Calculated properties

formula  symmetry  case  method  remark  atomic volume [Å³ per atom]  lab value
Mn8Ge  I4/mmm  +1.6% biaxial strain in the (001) plane  PET-OMat-S (machine-learned potential)  -  11.3  -
Ta4Ni  I4/m  -  DFT (PBEsol)  -  16.4  -
BiVO4  Cmcm  -  optPBE-vdW  -  16.5  BiVO4 (Pbcn): volume 13.51 Å³/atom (diffraction)
In2Si2O7  C2/m  +0.8% uniaxial strain along [001]  r2SCAN meta-GGA  -  12.1  unstrained In2Si2O7 (C2/m): volume 11.89 Å³/atom (300 K, diffraction)
Pt2Si  Fm-3m  -  optB86b-vdW  -  15.6  Pt2Si (I4/mmm): volume 15.49 Å³/atom (diffraction)
Cu5Ge  R32  +1.5% uniaxial strain along [11-20]  r2SCAN meta-GGA  -  12.1  -
cubic perovskite BaSiO3  -  -  r2SCAN meta-GGA  -  10.9  -
NaLaNiCuAs2  P-6m2  -1.6% biaxial strain in the (0001) plane  HSE06 hybrid DFT  -  20.0  -
C18H12N2Se2  P-1  at 4 GPa  r2SCAN+D3(BJ)  -  8.9  -
TiCrP  P-62m  -  HSEsol  -  12.1  volume 12.96 Å³/atom (diffraction)
PbTe  Pm-3m  -  r2SCAN meta-GGA  -  31.7  PbTe (Fm-3m): volume 33.60 Å³/atom (diffraction)
WAs2  Pa-3  -  r2SCAN meta-GGA  -  19.7  -
ordered PbS0.25Se0.5Te0.25  F222  -1.5% biaxial strain in the (110) plane  DFT (PBEsol)  doubtful: it relaxed to a cell whose proportions differ from the given one's by over 8%  28.6  -
Ti5Mo4Fe  P4/mmm  -  EAM (force field)  -  16.0  -
ZrW2MoSe3S5  Pm  +0.5% uniaxial strain along [100]  GFN1-xTB (tight binding)  doubtful: it relaxed to a cell whose proportions differ from the given one's by over 8%  19.0  -
Cu3Au-type TaIr3  -  -  HSE06 hybrid DFT  -  14.7  volume 14.67 Å³/atom (diffraction)
ordered Hf0.5Ti0.5O2  P-421m  -0.5% biaxial strain in the (001) plane  DFT (PBEsol)  -  11.3  -
K2In2IBr5  P1  -  HSE06 hybrid DFT  -  38.8  -
NbNi2  Fd-3m  +0.8% biaxial strain in the (001) plane  DFT (PBEsol)  -  12.6  -
Mn5Ni7  Cmmm  -  r2SCAN meta-GGA  -  12.0  -
Rh8Ge  I4/mmm  -3% biaxial strain in the (110) plane  r2SCAN meta-GGA  -  13.5  -
chalcopyrite AgGaTe2  -  -  DFT (PBEsol)  -  29.8  volume 29.51 Å³/atom (diffraction)
TiVMn2S8  P-1  P-1 order with 67% unlike pairs  r2SCAN+rVV10  -  18.3  -
Y3Pt3Sn  Cmcm  -  MACE-MPA-0 (machine-learned potential)  -  22.9  -
orthorhombic NiGe  Pnma  -  PET-OMAD-S (machine-learned potential)  -  13.1  volume 13.40 Å³/atom (diffraction)
Ir3Au  I4/mmm  -  r2SCAN meta-GGA  -  15.0  -
BeZnGe2N4  I-42m  -  HSE06 hybrid DFT  -  10.1  -
MgPb2SeTe2  Immm  -  SevenNet-0 (machine-learned potential)  -  30.8  -
BaRuN3  Pmc21  -  vdW-DF-cx  -  17.5  -
TlSe-type In0.5Ga0.5Se  I4/mcm  +2.4% biaxial strain in the (001) plane  HSEsol+SOC  -  25.8  -
GeC  P63/mmc  -  rev-vdW-DF2  -  16.2  -
ordered Hf0.5Ti1.5Sn  P3m1  -  r2SCAN meta-GGA  -  19.0  -